First-principles data

Q: What does DFT (r2SCAN) give for Cu1 Nb1 S3 [R-3, no. 148]?
A: The calculated energy gap is 0.4 eV.

Q: What does DFT (r2SCAN) give for LiMnAu2 [Fm-3m]?
A: The calculated energy gap is 0.0 eV.

Task: estimate the hybrid DFT (HSE06) result for Fe2 Mn1 [C2/m, no. 12] (uniaxially strained by +3% along [010]).
Answer: calculated energy gap 0.0 eV

Q: What does DD-r2SCANH give for MnTiF6 (manganese hexafluorotitanate) [Fm-3m, no. 225] (biaxially strained by -1.5% in the (111) plane)?
A: The calculated energy gap is 5.7 eV.

Q: What does DFT (LDA) give for B2 PtAl [Pm-3m, no. 221]?
A: The calculated energy gap is 0.0 eV.
Measurements on PtAl (P213) find a band gap of 0 eV (a metal, no gap).

Q: What does revPBE0 give for NiN4H6O4 [C2/m] (at 6 GPa)?
A: The calculated energy gap is 4.0 eV.

Q: What does HSE12 give for MoN [P63/mmc] (+3% shear strain between [0001] and [11-20])?
A: The calculated energy gap is 0.0 eV.
Experimentally, unstrained MoN (P63mc) has a band gap of 0 eV (a metal, no gap).

Q: What does WC give for Co1 Ru2 Sb1 [Fm-3m, no. 225] (biaxially strained by +3% in the (111) plane)?
A: The calculated energy gap is 0.0 eV.

Task: estimate the DFT (r2SCAN) result for La4AuAg2Ga [R-3m].
Answer: calculated energy gap 0.0 eV

Q: What does GLLB-SC give for Rb3KZn2Pb2 [Pm] (-2.25% biaxial strain in the (001) plane)?
A: The calculated energy gap is 1.0 eV.

Task: estimate the HSE06+D3(BJ) result for P (phosphorus) [Pa-3, no. 205].
Answer: calculated energy gap 2.0 eV
Measurements on P (A17, Cmce) find a band gap of 0.3 eV.

Task: estimate the DFT (r2SCAN) result for Ba3PdO4 [R-3c].
Answer: calculated energy gap 0.0 eV